{"compound": "NiPd2Hg", "space_group": "P4/mmm", "method": "r2SCAN meta-GGA", "density ρ [g/cc]": 12.87, "decomposition energy ΔEd (compound minus competing phases) [meV/atom]": 85, "cohesion energy [eV/atom]": 3.40, "electronic density of states at the Fermi level N(EF) [per eV per atom]": 0.67}
{"compound": "MoO6P2", "space_group": "P2_1/m, No. 11", "method": "r2SCAN meta-GGA", "density ρ [g/cc]": 3.28, "decomposition energy ΔEd (compound minus competing phases) [meV/atom]": 91, "cohesion energy [eV/atom]": 5.34}
{"compound": "SrFeSi2O6", "space_group": "Pbcn", "method": "r2SCAN+U", "density ρ [g/cc]": 4.13, "decomposition energy ΔEd (compound minus competing phases) [meV/atom]": 29}
{"compound": "B2CoOs4ScTa2", "space_group": "P4/mbm, No. 127", "method": "r2SCAN meta-GGA", "density ρ [g/cc]": 15.88, "cohesion energy [eV/atom]": 7.42, "electronic density of states at the Fermi level N(EF) [per eV per atom]": 0.214}
{"compound": "Be3N2", "space_group": "Ia-3", "method": "r2SCAN+rVV10", "average volume per atom [Å³/atom]": 7, "observed": "volume = 6.75 Å³/atom (diffraction)"}
{"compound": "yttrium iron scandium oxide YFeSc2O6", "space_group": "P6_3/mmc, No. 194", "method": "r2SCAN+U", "calculated minimum direct band gap [eV]": 1.62}
{"compound": "niobium monofluoride", "space_group": "P3_1, No. 144", "method": "r2SCAN meta-GGA", "density ρ [g/cc]": 5.97, "decomposition energy ΔEd (compound minus competing phases) [meV/atom]": 170, "cohesion energy [eV/atom]": 5.60, "electronic density of states at the Fermi level N(EF) [per eV per atom]": 0.27}
{"compound": "Ba3CaGeN4", "space_group": "P21/c", "method": "r2SCAN meta-GGA", "E_form [eV/atom]": -0.7}
{"compound": "cesium protactinium selenide CsPaSe3", "space_group": "P6_3/mmc, No. 194", "method": "HSEsol", "calculated minimum direct band gap [eV]": 1.46, "density ρ [g/cc]": 5.69, "decomposition energy ΔEd (compound minus competing phases) [meV/atom]": -32}
{"compound": "Mn3Ni2Si", "space_group": "Fd-3m", "method": "r2SCAN meta-GGA", "bulk modulus B0 [GPa]": 135}
{"compound": "FMg2Se4V", "space_group": "P6_3/mmc, No. 194", "method": "r2SCAN+rVV10", "average volume per atom [Å³/atom]": 22}
{"compound": "gallium ruthenium oxide Ga19Ru4O15", "space_group": "P-1, No. 2", "system": "no spin", "method": "r2SCAN meta-GGA", "calculated band-gap energy [eV]": 0.0}
{"compound": "cobalt(II) sulfide", "space_group": "P4/nmm, No. 129", "method": "r2SCAN+rVV10", "remark": "the magnetic order is undecided", "net spin moment [Bohr magnetons per atom]": 0.3}
{"compound": "Be7C2N2", "space_group": "P-4m2, No. 115", "method": "r2SCAN meta-GGA", "bulk modulus B0 [GPa]": 202}
{"compound": "copper scandium oxide CuSc3O6", "space_group": "R-3, No. 148", "method": "r2SCAN meta-GGA", "max. atomic moment [μ_B]": 1.03, "saturation magnetisation μ_0M_s [T]": 0.00, "energy gain of the FM state over the most stable alternative spin configuration [meV per magnetic atom]": -6}
{"compound": "ordered Sn0.25Ge0.5Si0.25", "space_group": "P-3, No. 147", "method": "r2SCAN meta-GGA", "density ρ [g/cc]": 4.86, "decomposition energy ΔEd (compound minus competing phases) [meV/atom]": 70, "cohesion energy [eV/atom]": 3.85, "electronic density of states at the Fermi level N(EF) [per eV per atom]": 0.15}
{"compound": "Mn2IrPd4Zn5 intermetallic", "space_group": "P4/mmm, No. 123", "method": "r2SCAN meta-GGA", "bulk modulus B0 [GPa]": 157}
{"compound": "Ge2Se7W", "space_group": "P2, No. 3", "method": "r2SCAN+rVV10", "density ρ [g/cc]": 5.31, "decomposition energy ΔEd (compound minus competing phases) [meV/atom]": 50, "cohesion energy [eV/atom]": 3.86}
{"compound": "GaTa3N6", "space_group": "I41/amd", "method": "r2SCAN meta-GGA", "density ρ [g/cc]": 9.35, "decomposition energy ΔEd (compound minus competing phases) [meV/atom]": 173, "cohesion energy [eV/atom]": 6.52}
{"compound": "strontium digermanide", "space_group": "P-3m1, No. 164", "method": "G₀W₀@HSE06 with spin-orbit coupling", "E_inv (G0W0, negative for inverted bands) [eV]": -1.57, "classification margin from one-shot GW [eV]": 1.15, "lasting inversion energy from one-shot GW [eV]": -1.15}
{"compound": "CuO5TeTi", "space_group": "P2_1/c, No. 14", "method": "r2SCAN+rVV10", "E_form [eV/atom]": -1.9}
{"compound": "MoOS3Sr2", "space_group": "Cmcm, No. 63", "method": "r2SCAN meta-GGA", "E_form [eV/atom]": -1.9}
{"compound": "barium scandium telluride Ba2Sc2Te5", "space_group": "C2/m, No. 12", "method": "r2SCAN meta-GGA", "average volume per atom [Å³/atom]": 35}
{"compound": "FMgPSr", "space_group": "C2/m, No. 12", "method": "r2SCAN meta-GGA", "net spin moment [Bohr magnetons per atom]": 0.0}
{"compound": "Ta5B3", "space_group": "P2/m", "method": "r2SCAN meta-GGA", "E_form [eV/atom]": -0.7}
{"compound": "FeAlB4", "space_group": "P6/mmm", "method": "r2SCAN meta-GGA", "bulk modulus B0 [GPa]": 201}
{"compound": "antimony arsenide", "space_group": "R-3m, No. 166", "method": "r2SCAN+rVV10", "density ρ [g/cc]": 6.25, "decomposition energy ΔEd (compound minus competing phases) [meV/atom]": 13, "cohesion energy [eV/atom]": 2.93, "electronic density of states at the Fermi level N(EF) [per eV per atom]": 0.07, "observed": "SbAs (allemontite, R-3m): density = 6 g/cm³"}
{"compound": "Mg5VO6", "space_group": "P-3m1", "method": "r2SCAN+U", "spin-spiral stabilization energy relative to the most stable collinear configuration [meV per magnetic atom]": 10.3, "magnitude of the spin-spiral wave vector q [° per nm]": 806, "pitch length of the magnetic spiral [angstrom]": 4, "spin-spiral turn angle between the closest neighbors that turn, measured from collinear alignment [°]": 60}
{"compound": "calcium lanthanum cobalt nitride CaLaCo2N2", "space_group": "P-4m2, No. 115", "system": "double counting: fixed, bands: pbesol, kelvin: 600", "method": "PBEsol+DMFT at 600 K with a fixed double counting", "smaller of the magnetic-ion shares of the valence and conduction band edge states in DMFT, taken as 0 when no gap exists or a wide band sets it [%]": 0.00}
{"compound": "Ti11CrGa6 intermetallic", "space_group": "P-62m, No. 189", "method": "r2SCAN meta-GGA", "max. atomic moment [μ_B]": 3.00, "saturation magnetisation μ_0M_s [T]": 0.12, "magnitude of the spin polarization at the Fermi level [%]": 2, "energy gain of the FM state over the most stable alternative spin configuration [meV per magnetic atom]": 98}
{"compound": "Y8Si", "space_group": "Cmcm", "method": "r2SCAN meta-GGA", "average volume per atom [Å³/atom]": 32}
{"compound": "ordered GeSe0.5S0.5", "space_group": "P3m1, No. 156", "method": "rev-vdW-DF2", "E_form [eV/atom]": -0.2}